Simulation summary

Compound & Space group & Case & expt. & Method & Remark & Result \\
\hline
Ba3SrNb2O9 & P-3m1 & Sc substitutional on Ba (Sc_Ba) (12-fold site), 1 in 9 & - & DFT (r2SCAN) & - & total magnetization of the cell 1 μ_B; max. atomic spin moment m_s 0.081 μ_B \\
CaSnO3 & Cmcm & - & CaSnO3 (Pnma): band gap 4.4 eV (powder, diffuse reflectance) & hybrid DFT (HSE06) & - & calculated bandgap 4.38 eV \\
ZrTiSi2O8 & Cm & Hf substitutional on Ti (Hf_Ti), 1 in 4 & - & PBEsol+DMFT & - & largest local d moment surviving at long times in the paramagnet 0.043 μ_B; largest instantaneous d-electron local moment 1.177 μ_B \\
TaMo7 & R-3m & - & - & EAM (force field) & - & bulk modulus B 259 GPa \\
Au2Cu & P-62m & neutral vacancy on the Cu sublattice (V_Cu) (site 2 of 2), 27-atom cell, Au-rich & - & hybrid DFT (HSE06) & doubtful: it includes the strain energy of another functional's geometry & formation energy 0.42 eV \\
Fe2Al3Si & Fd-3m & Ga substitutional on Fe (Ga_Fe), 1 in 8 & - & DFT (r2SCAN) & - & energy of substitution 1.47 eV \\
YTl2InBr6 & R3 & Cd substitutional on In (Cd_In), 1 in 4 & - & DFT (LDA) & doubtful: it includes the strain energy of another functional's geometry & energy of substitution 1.10 eV \\
Ti5CuSb2 & I4/mcm & Hf substitutional on Ti (Hf_Ti) (6-fold site), 5% Hf & - & HSE12 & - & density of states within about 0.4 eV of the Fermi energy 0.564 states/eV per atom \\
CoPd5 & Cmmm & - & - & DFT (r2SCAN) & - & polycrystalline longitudinal sound velocity 4.762 km/s; polycrystalline shear wave velocity 2.287 km/s; Debye temperature derived from elastic moduli 313.9 K \\
1T-TaS2 & - & Ru substitutional on Ta (Ru_Ta), 25% Ru & - & hybrid DFT (HSE06) & - & density of states within about 0.4 eV of the Fermi energy 0.263 states/eV per atom \\
Hf3S4Te2 & P-3m1 & neutral H in an interstitial position (H_i), 36-atom cell & - & HSE06+D3(BJ) & - & density of states within about 0.4 eV of the Fermi energy 0.189 states/eV per atom \\
ThOPo & P4/nmm & sheet, 2 layers & - & optPBE-vdW & - & calculated smallest direct gap 0.675 eV \\
Rh5Cu & P4/mmm & - & - & r2SCAN+SOC & doubtful: it includes the strain energy of another functional's geometry & formation enthalpy 0.04 eV/atom \\
WMo4Se10 & Cm & nanosheet, 1 layer & - & HSEsol & - & average electron effective mass 0.42 m₀ \\
VGe3O8 & Immm & - & - & DFT (r2SCAN) & - & photon energy at which the absorption coefficient reaches 10 μm⁻¹ 2.782 eV; reflectivity R(λ = 589 nm) 17.41 %; refractive index at a wavelength of 589 nm 2.432; k at 589 nm 0.011; refractive index at a wavelength of 193 nm 2.333; k at 193 nm 0.773 \\
InAuCuBi & P3m1 & neutral vacancy on the Au sublattice (V_Au), 36-atom cell & - & DFT-PBEsol & - & density of states within about 0.4 eV of the Fermi energy 0.382 states/eV per atom \\